Calculations on KAgBr2 (P-3m1) (+0.75% biaxial strain in the (0001) plane) with GGA-PBEsol yield a strain normal to the (0001) plane of -0.624 %.
As measured, TiO2 (anatase, I41/amd) has an electron mass of 1 m_e (approximate). Calculations on columbite TiO₂ with GGA-PBE (remark: doubtful) yield an electron effective mass of 2.03 m_e.
With PET-OMat-S (machine-learned potential), we obtain for cubic Ca₂Sn (Fm3̄m) a longitudinal speed of sound in a polycrystal of 4.360 km/s, a transverse speed of sound in a polycrystal of 2.597 km/s and an elastic Debye temperature of 258.9 K.
Calculations on ScBi₂TiO₆ (R3) (-1.5% (0001) biaxial strain) with GGA-PBE yield a strain normal to the (0001) plane of 1.936 %.
With GGA-PBEsol, we obtain for GeWO₅ (Pmc2₁) (in the SnWO₅ lattice) (remark: doubtful: the gap is so narrow that the bands may be inverted) an electron effective mass of 0.67 m_e.
With GGA-PBEsol, we obtain for TaSbV2O10 (P4) a volume of 12.7 Å³/atom.
Experimentally, unstrained HfO2 (P21/c) has a highest zone-centre phonon of 773 cm⁻¹ (Raman scattering). Calculations on HfO2 (P42/mnm) (on the lattice of VO2) with GGA-PBE (remark: without LO-TO splitting) yield a highest zone-center phonon of 1089 cm-1.
Calculations on Cd₃Zn₃S₄Se₂ (P3m1) with Stillinger-Weber (force field) (remark: without LO-TO splitting) yield a highest zone-center phonon of 443 cm-1.
With GW (G0W0@PBE), we obtain for SrZrO₃ (Amm2) a theoretical smallest direct gap of 5.429 eV.
With RPBE, we obtain for SnMoO₄F₂ (Pmmm) a formation energy of -1.70 eV/atom.
With PET-OMAD-S (machine-learned potential), we obtain for TaVN₂ (Imm2) a bulk modulus of 311 GPa.
Calculations on Cs₂Nb₂I₃Br₃ (Amm2) (+1% (001) biaxial strain) with DFT-LDA yield a volume of 32.7 Å³/atom.
Calculations on MoTaS₂Se₂ (P3m1) with PET-OMAD-S (machine-learned potential) (remark: doubtful: it includes the strain energy of another functional's geometry) yield a formation energy of -0.90 eV/atom.
With GGA-PBE, we obtain for CaGa₂ (P6₃/mmc) (at 1 GPa) a change in volume of -2.023 %.
Calculations on NiCu₂Al₃ (P4/mmm) with GGA-PBEsol yield a volume of 12.5 Å³/atom.
With SevenNet-l3i5 (machine-learned potential), we obtain for Cd₆Te₅Se (P31m) (biaxially strained by +2.4% in the (0001) plane, cell otherwise fixed) an energy relative to the unstrained cell of 10.09 meV/atom and a mean in-plane stress, positive in tension of 1.807 GPa.